1. ordered MoGe0.5Si1.5 (space group Amm2): MS1 formation energy per atom -0.30 eV atom⁻¹
2. BeCu2SiTe4 (space group I-42m): r²SCAN (remark: without LO-TO splitting) maximum zone-center phonon frequency (no LO-TO splitting) 460 1/cm
3. AuSbO4 (space group C2/c): GGA-PBEsol (remark: doubtful) conduction-band effective mass 0.86 m₀
4. Co6N (space group P-31m): r2SCAN+rVV10 magnetic moment 1.63 μB/atom
5. AuCu3 (space group Pmm2), in the unit cell of AuAg3: HSE06 density of states within about 0.2 eV of the Fermi energy 0.239 states/eV per atom, average vF 11.81 10⁵ m/s
6. NbMo5Pt2 (space group P-4m2): PBEsol+DMFT largest long-lived d-shell local moment in the paramagnetic state 0.175 Bohr magnetons, largest instantaneous d-shell magnetic moment 1.784 Bohr magnetons, quasiparticle mass enhancement factor m*/mb 1.132
7. AuAg2In (space group I4/mmm): PET-OMAD-S (machine-learned potential) bulk modulus K 103 GPa
8. MoAl4 (space group I4/m): HSEsol density of states within about 0.2 eV of the Fermi energy 0.380 states/eV per atom
9. TiZr2Ru (space group I4/mmm): GAM density of states within about 0.2 eV of the Fermi energy 1.080 states/eV per atom
10. ZrGaAl2 (space group I4/mmm), under 15 GPa: LDA volume 15.1 A^3/atom
11. BeZn4SeTe4 (space group Imm2), +1.5% biaxial strain in the (100) plane, other dimensions held: r²SCAN mean nearest-neighbour distance 2.568 Å, minimum first-shell coordination distance d_min of Zn 2.516 Å, first-shell Zn bond distance (max.) 2.661 Å
12. Sr2H4SeS3 (space group Cm), uniaxial strain ∥ [001]: -1%: PBE0 calculated Eg (direct) 5.247 eV
13. Ag2CuSbS4 (space group I-42m): LDA density of states within about 0.2 eV of the Fermi energy 0.178 states/eV per atom
14. CaLaS2 (space group P4/mmm): GGA-PBEsol resistivity ρ at 300 K 13.5 μΩ·cm
15. CO2 (space group P4_2/mnm), under 2 GPa: rVV10 volume 12.3 A^3/atom [observed: CO2 (Pa-3) at ambient pressure: volume 14.82 Å³/atom (150 K, diffraction)]
16. TiMo2Ir (space group F-43m), in the unit cell of TiMo2Al: HSE06 density of states within about 0.2 eV of the Fermi energy 0.580 states/eV per atom, average vF 3.839 10⁵ m/s
17. Ta3W2V (space group P4/mmm): SevenNet-0 (machine-learned potential) lowest q = 0 optical phonon frequency ν_opt (minus sign if imaginary) 59.94 1/cm
18. MgIn3O (space group Pm-3m): GGA-PBEsol volume 21.9 A^3/atom
19. Sc2TaPt3 (space group Immm): r²SCAN calculated density 13.03 g/cc, mean nearest-neighbour distance 2.705 Å, lattice parameter a 3.402 Å, length of lattice vector b 4.311 Å, c 14.88 Å, average distance from the Ta site to its 8 nearest neighbors 2.697 Å
20. Sr2Cu (space group Fm-3m): GGA-PBEsol formation energy per atom 0.12 eV atom⁻¹
21. Hg2Tl4ClF3 (space group C222): PET-MAD-S 1.6 (machine-learned potential) (remark: doubtful: the cell and its end members may not have kept one structure) mixing enthalpy with respect to I4/mmm HgTl2F2 and I4/mmm HgTl2Cl2 35.42 meV/atom
22. CaMg3Ta2N6 (space group P1): r²SCAN conduction-band effective mass 1.22 m₀
23. Nb3Pb (space group Cmcm): PET-OMat-S (machine-learned potential) formation energy per atom 0.16 eV atom⁻¹ [observed: Nb3Pb (Pm-3n): formation enthalpy -41.6 kJ/mol (high-temperature direct synthesis calorimetry)]
24. LaZn2GaGe (space group Imm2): GGA-PBEsol bulk modulus K 81 GPa